We ran DFT-HSE06 on HgZnSeTe (Pmm2, No. 25) and found that its calculated band-gap energy is 0.6 eV.
We ran DFT-PBEsol on InAl3N4 (Cm, No. 8) (uniaxial strain ε = -3% along [010]) and found that its CBM effective mass is 0.24 m_0.
We ran PET-OMAD-S (machine-learned potential) on η-MgZn2 and found that its atomic volume is 16 Å³ per atom. As measured, MgZn2 (P63/mmc) has a volume of 16.23 Å³/atom (diffraction).
When ScTaH2 (Pmmm) is calculated with DFT-PBE, the formation energy from the elements is -0.3 eV/atom.
When TiBiFe2O6 (R3, No. 146) (ε_biax = -1% in the (0001) plane) is calculated with DFT-PBEsol, the relative change in the (0001) interplanar spacing is 1.317 %.
When InN (F-43m) is calculated with DFT-PBE, the bulk modulus B0 is 124 GPa. Experiment gives InN (wurtzite, P63mc) a bulk modulus of 140 GPa (X-ray).
We ran DFT-r2SCAN on Pb5STe4 (I4/mmm, No. 139) (ε_biax = +2% in the (001) plane, all other strains zero) and found that its CBM effective mass is 0.24 m_0.
When LaY3Al8 (I-42d, No. 122) is calculated with PET-OMat-S (machine-learned potential), the bulk modulus B0 is 72 GPa.
When Ta3Nb3C2N4 (Pm, No. 6) (ε_biax = -1.5% in the (010) plane) is calculated with DFT-PBE, the cell length a is 5.145 Å, the b lattice parameter is 5.908 Å, the c is 5.220 Å, the density is 10.84 g/cm^3, the average nearest-neighbour interatomic distance is 2.083 Å and the shortest Ta–X distance (X in the first shell) is 2.025 Å.
We ran PET-OMat-S (machine-learned potential) on Bi2InN3 (P-3m1, No. 164) and found that its atomic volume is 16 Å³ per atom.
We ran SevenNet-0 (machine-learned potential) on PbBi2Te4 (I-4m2, No. 119) and found that its atomic volume is 38 Å³ per atom.
We ran MACE-MPA-0 (machine-learned potential) on TiSnSi2O8 (Pmmm) (remark: without LO-TO splitting) and found that its highest phonon wavenumber at q = 0 (without LO–TO splitting) is 866 cm^-1.
When Ta3V3B8 (Cm, No. 8) (ε_biax = -3.6% in the (001) plane) is calculated with DFT-r2SCAN, the atomic volume is 9 Å³ per atom.
We ran DFT-PBEsol on Ca2ZnN2 (I4/mmm, No. 139) (ε_biax = +2.4% in the (001) plane, all other strains zero) and found that its minimum optical phonon frequency ω_min at the Γ point (imaginary modes negative) is 145.1 cm^-1.
When La2ScFeO6 (P4/mmm, No. 123) is calculated with DFT (LDA), the formation energy from the elements is -3.3 eV/atom.
We ran rev-vdW-DF2 on GaB2N2P (Cm) and found that its cell length a is 14.69 Å, its b lattice parameter is 2.948 Å, its c is 8.415 Å, its density is 3.222 g/cm^3, its average nearest-neighbour interatomic distance is 1.550 Å and its interaxial angle β in the conventional cell is 121.7 °.
When CdCl2-type NiCl2 (R-3m) is calculated with DFT (LDA), the minimum optical phonon frequency ω_min at the Γ point (imaginary modes negative) is 186.8 cm^-1.
We ran PBE+D3(BJ) on WReS4 (P-6m2) and found that its atomic volume is 17 Å³ per atom.
When Ge9Si5 (R3m) is calculated with GFN1-xTB (tight binding), the bulk modulus B0 is 74 GPa.
We ran DFT (LDA) on HfSSe (P3m1) (+3% biaxial strain in the (0001) plane, other dimensions held) and found that its strain-induced change in total energy is 19.05 meV/atom and its direction-averaged in-plane stress σip (positive for tension) is 4.346 GPa.
We ran MACE-MPA-0 (machine-learned potential) on CsRbCl2 (P-3m1, No. 164) and found that its minimum optical phonon frequency ω_min at the Γ point (imaginary modes negative) is 41.16 cm^-1.
We ran SevenNet-l3i5 (machine-learned potential) on WP (P-6m2, No. 187) (uniaxial strain ε = +1% along [11-20]) and found that its strain-induced change in total energy is 0.666 meV/atom and its uniaxial stress (tension positive) is 1.469 GPa.
We ran DFT-PBEsol on SnSi7C8 (R3m, No. 160) ([11-20]–[1-100] shear strain: +6.75%) and found that its average nearest-neighbour interatomic distance is 1.889 Å, its shortest Si–X distance (X in the first shell) is 1.844 Å and its d_max from Si to its first coordination shell is 1.952 Å.
We ran DFT-PBEsol on FePdCo2 (P4/mmm, No. 123) and found that its density is 9.852 g/cm^3, its average nearest-neighbour interatomic distance is 2.553 Å, its cell length a is 3.610 Å, its c is 3.622 Å and its average nearest-neighbor distance at the 12-coordinate Co site is 2.556 Å.
We ran DFT (LDA) on Ga2SeS (P-6m2, No. 187) and found that its directionally averaged hole effective mass (harmonic mean) is 0.247 m_0.
When HfTi2NbSi8 (Amm2, No. 38) (ε_biax = +3% in the (001) plane) is calculated with SevenNet-l3i5 (machine-learned potential), the atomic volume is 15 Å³ per atom.
When Sc6FeSb2 (P-62m) (-3% biaxial strain in the (0001) plane, other dimensions held) is calculated with DFT-PBEsol, the average nearest-neighbour interatomic distance is 2.742 Å, the shortest Fe–X distance (X in the first shell) is 2.567 Å and the d_max from Fe to its first coordination shell is 2.567 Å.
When NaO (Immm, No. 71) (ε_biax = -3.6% in the (010) plane) is calculated with DFT-PBE, the d_max from O to its first coordination shell is 1.540 Å and the relative change in the (010) interplanar spacing is 2.245 %.
We ran DFT-r2SCAN on Si3C2Ge (Imm2, No. 44) (ε_biax = -1% in the (001) plane) and found that its cell length a is 3.206 Å, its b lattice parameter is 10.02 Å, its c is 4.841 Å, its density is 3.864 g/cm^3, its average nearest-neighbour interatomic distance is 1.980 Å and its shortest Si–X distance (X in the first shell) is 1.913 Å.
When Pb2NCl (P-4m2, No. 115) is calculated with DFT-PBEsol, the density is 7.529 g/cm^3, the average nearest-neighbour interatomic distance is 2.500 Å, the cell length a is 3.637 Å, the c is 7.734 Å and the average nearest-neighbor distance at the 2-coordinate Pb site is 2.324 Å.
When YAlSe3 (R-3c, No. 167) is calculated with DFT-PBEsol, the E − E(Imma) is 15.78 meV/atom.
When SrPbZr2O6 (Pmm2) is calculated with DFT-r2SCAN (remark: doubtful: it includes the strain energy of another functional's geometry), the formation energy from the elements is -3.2 eV/atom.